Computed values

Crystal  Space group  Case  Method  Remark  Theoretical band gap [eV]  lab value
Al<sub>2</sub>V<sub>2</sub>O<sub>7</sub>(001) surface  C2/c  4.8-Å-thick slab  GW (G₀W₀@r2SCAN)  -  3.25  -
Zr<sub>6</sub>N<sub>5</sub>(110) surface  C2/m  9.3-Å-thick slab  HISS  -  0.00  -
ordered Mg<sub>0.5</sub>Zn<sub>0.5</sub>Ga<sub>2</sub>Se<sub>3</sub>Te  C2  -  HSE12  -  2.15  -
orthorhombic ZnGeN<sub>2</sub>(010) surface  -  16.0-Å-thick slab  vdW-DF-cx  -  1.75  bulk ZnGeN2 (Pna21): band gap 3.4 eV (direct)
Ga<sub>2</sub>AlPAs<sub>2</sub>(010) surface  Imm2  11.9-Å-thick slab  GW (G₀W₀@r2SCAN)  -  1.85  -
MgBeZn<sub>2</sub>O<sub>4</sub>(100) surface  I-42m  4.4-Å-thick slab  HSE06  -  1.57  -
Cs<sub>2</sub>SiH<sub>2</sub>F<sub>4</sub>(010) surface  C2/m  11.8-Å-thick slab  HSE06  -  5.17  -
MgLaPd<sub>2</sub>Zn  I-4m2  -  HSE06  -  0.00  -
La<sub>4</sub>N<sub>2</sub>O<sub>3</sub>(010) surface  C2/m  5.5-Å-thick slab  r2SCAN+rVV10  -  1.13  -
La<sub>5</sub>Zn<sub>4</sub>Al  P4/mmm  -  HSE06  -  0.00  -
Gd2S3-type Sc<sub>2</sub>O<sub>3</sub>(100) surface  -  8.4-Å-thick slab  HSE06  -  4.41  bulk Sc2O3 (Ia-3): band gap 5.7 eV
SrYAuSe3  P21/m  (010) surface, 6.1 Å film  HSE12  -  2.14  -
Ti<sub>2</sub>RuNi<sub>2</sub>Al<sub>5</sub>(101) surface  P4/mmm  5.7-Å-thick slab  HISS  -  0.00  -
MgScCu<sub>2</sub>(110) surface  Fm-3m  4.5-Å-thick slab  HSE06  -  0.00  -
SrMgHfZrSb4  P-1  -  r2SCAN  -  0.00  -
NbPt<sub>6</sub>Ni<sub>2</sub>(100) surface  C2/m  22.0-Å-thick slab  HSE06  -  0.00  -
Ru<sub>3</sub>CuAl<sub>2</sub>(10-10) surface  P-3m1  10.9-Å-thick slab  r2SCAN+D3(BJ)-ATM  -  0.00  -
CaCu2Al  -  (11-20) film, about 10 Å thick, with Ga for the outermost Al  HSEsol  -  0.00  -
Y<sub>3</sub>Au<sub>4</sub>Ga<sub>2</sub>(110) surface  C2/m  8.2-Å-thick slab  HISS+SOC  -  0.00  -
TiCoNiZn  I-4m2  -  PBEsol+DMFT  -  0.00  -
Ba<sub>4</sub>PbAt<sub>4</sub>  -  film with its surfaces parallel to the (001) planes, ca. 11 Å thick, in the ordered crystal's own setting, outermost At sites occupied by I  HSE12  -  0.95  -
ScVO<sub>4</sub>(010) surface  P2/c  10.4-Å-thick slab  MS1  -  2.70  bulk ScVO4 (I41/amd): optical gap 3.49 eV (77 K, lowest band of the luminescence excitation spectrum)
SrBi2O6  P-31m  -  r2SCANh  -  2.47  band gap 1.93 eV (PbSb2O6 type)
SnPb<sub>3</sub>F<sub>12</sub>  P4/mmm  -  HSE06  -  3.37  -
SrScAgTe<sub>3</sub>(001) surface  P2<sub>1</sub>/m  9.5-Å-thick slab  HSE06  -  1.71  -
RhPt<sub>3</sub>(111) surface  Pm-3m  6.7-Å-thick slab  PBEsol  -  0.00  -
VHf<sub>3</sub>NbC<sub>5</sub>  -  film with its surfaces parallel to the (010) planes, ca. 9 Å thick, in the ordered crystal's own setting, outermost Nb sites occupied by W  WC  -  0.00  -
YbIn3  -  (111) film, about 8 Å thick  HSE06  -  0.00  -
CuInGa<sub>3</sub>(010) surface  P2<sub>1</sub>/m  3.9-Å-thick slab  r2SCAN  -  0.00  -
ZrSeTe  P2<sub>1</sub>/m  two-dimensional structure, thickness of 2 layers  HSE06+D3(BJ)  -  0.26  -
ordered Sn<sub>0.25</sub>Ge<sub>0.75</sub>Se<sub>0.75</sub>Te<sub>0.25</sub>  Cm  -  HSE06  doubtful: the cells may differ in a second way, such as a distortion that only some of them made, so their differences needn't come from the stated change  0.41  -
AlBN<sub>2</sub>  Pc  -  LDA  -  2.60  -